Benchmark for PrNi2Ge2 (I4/mmm)

### Lattice constant c
| source | value | notes |
|---|---|---|
| GGA-PBEsol | 9.62 Å | calculated |
| experiment | 9.844 Å | CeAl2Ga2 type |

### Volume
| source | value | notes |
|---|---|---|
| r²SCAN | 16.89 Å³/atom | calculated |
| GGA-PBE | 17.25 Å³/atom | calculated |
| experiment | 16.77 Å³/atom | diffraction |

### Lattice constant a
| source | value | notes |
|---|---|---|
| GGA-PBEsol | 4.098 Å | calculated |
| experiment | 4.13 Å | diffraction |
| experiment | 4.136 Å | CeAl2Ga2 type |